Calculations on Fe₅Al₃ (space group #47) with r2SCAN meta-GGA yield a formation energy of -0.2 eV per atom.

Calculations on BiInF8 (space group C2/m) with HSE06+D3 yield a formation energy of -2.1 eV per atom.

Calculations on Co₃IrGe₆Te₂ (space group #1) with r2SCAN meta-GGA yield a formation energy of -0.1 eV per atom.

With r2SCAN meta-GGA, we obtain for CoPt₂ (space group #141) a formation energy of -0.1 eV per atom.

With r2SCAN meta-GGA, we obtain for TaSiAs (space group P4/nmm) a formation energy of -0.5 eV per atom.

Calculations on Ba₂ScInTeSe₄ (space group #36) with r²SCAN+rVV10 yield a formation energy of -1.8 eV per atom.

Measurements on CaSiF6 (tetragonal) find a formation enthalpy of -3.659 eV/atom (298.15 K). Calculations on CaSiF₆ (calcium fluorosilicate) (space group #132) with r2SCAN meta-GGA yield a formation energy of -3.7 eV per atom.

With DFT (PBEsol), we obtain for Cu(HSO₄)₂ (copper(II) bisulfate) (space group #14) a formation energy of -1.2 eV per atom.

With r2SCAN meta-GGA, we obtain for BaScON (space group #129) a formation energy of -2.4 eV per atom.

Calculations on AuTi₁₅O₃₂ (space group #12) with r²SCANh yield a formation energy of -3.1 eV per atom.

Calculations on Ir₄Zn₄B (space group #139) (no spin) with r2SCAN meta-GGA yield a formation energy of -0.2 eV per atom.

Calculations on Sc₇PbB₁₂Bi (space group #156) with r²SCAN+rVV10 yield a formation energy of -0.8 eV per atom.

With DFT (PBEsol), we obtain for Pt₄Al (space group #83) a formation energy of -0.5 eV per atom.

With r²SCAN+rVV10, we obtain for K₆Au₂HgO₂ (space group #227) a formation energy of -0.8 eV per atom.

Calculations on SnMoO₄ (space group #62) with r2SCAN meta-GGA yield a formation energy of -1.9 eV per atom.

With r2SCAN meta-GGA, we obtain for HfTi3Ir4 (space group I4/mmm) a formation energy of -0.9 eV per atom.

Calculations on tetragonal Ba₂YCu₃O₆ with r2SCAN meta-GGA yield a formation energy of -2.1 eV per atom.

Calculations on AgIn5V6O24 (space group P-1) with r²SCAN+U yield a formation energy of -2.1 eV per atom.

With r²SCAN+rVV10, we obtain for PdGaF₇ (space group #15) a formation energy of -2.0 eV per atom.

Calculations on Ba2Ag5Ga3 (space group P-4m2) with r2SCAN meta-GGA yield a formation energy of -0.3 eV per atom.

With r2SCAN meta-GGA, we obtain for La₆Rh₅ (space group #38) a formation energy of -0.7 eV per atom.

With r2SCAN meta-GGA, we obtain for Y₁₀Pt₅Sn (space group #125) a formation energy of -1.0 eV per atom.

Calculations on TiSiS (space group #62) with r2SCAN meta-GGA yield a formation energy of -0.8 eV per atom.

When BeS (F-43m) is measured, the formation enthalpy is -233 kJ/mol (298 K, thermochemical tables). With HSE06 hybrid DFT, we obtain for zinc-blende beryllium sulphide (space group #216) a formation energy of -1.2 eV per atom.